With PET-OMat-S (machine-learned potential), we obtain for AgAu₃In intermetallic in P-1, triclinic a volume of 20 A^3/atom.
With EAM (force field), we obtain for NiPdTi₂ intermetallic in Pm, monoclinic (remark: doubtful) a volume of 16 A^3/atom.
Calculations on Mg₂Sc₂Pt₃ intermetallic in R-3m, rhombohedral ((0001) biaxial strain, ε = +1.5%) with GGA-PBEsol yield a volume of 19 A^3/atom.
With r2SCAN+D3(BJ), we obtain for Bi₃InS₆ (bismuth indium sulfide) in R3m, rhombohedral (under an applied pressure of 0.5 GPa) a volume of 25 A^3/atom.
Calculations on Sr2ZnO2Cl2 in C2/m with LDA yield a volume of 19 A^3/atom.
Calculations on Zr3NbCN2 in Imm2 with GGA-PBEsol yield a volume of 13 A^3/atom.
With PET-MAD-S 1.6 (machine-learned potential), we obtain for RaAs₂O₆ in P-31m, trigonal (ε_[1-100] = +2.4%, uniaxial) a volume of 14 A^3/atom.
With GGA-PBEsol, we obtain for Sn₂Ge₂Pb₃ in R3m, rhombohedral a volume of 34 A^3/atom.
With MACE-MPA-0 (machine-learned potential), we obtain for NbZrGe₂O₈ in P-42m, tetragonal a volume of 11 A^3/atom.
With PET-MAD-S 1.6 (machine-learned potential), we obtain for SnPd₂SbBi₂ in Cm, monoclinic (remark: doubtful: it relaxed to a cell whose proportions differ from the given one's by over 8%) a volume of 26 A^3/atom.
With r²SCAN, we obtain for La₂PtAs₂ (lanthanum platinum arsenide) in P6₃/mmc, hexagonal ((0001) biaxial strain, ε = +1.5%) a volume of 26 A^3/atom.
With MACE-MPA-0 (machine-learned potential), we obtain for beta-MoGe₂ in I4/mmm, tetragonal (ε_[110] = +0.8%, uniaxial) a volume of 16 A^3/atom. Measurements on unstrained MoGe2 (Pnma) find a volume of 15.65 Å³/atom (diffraction).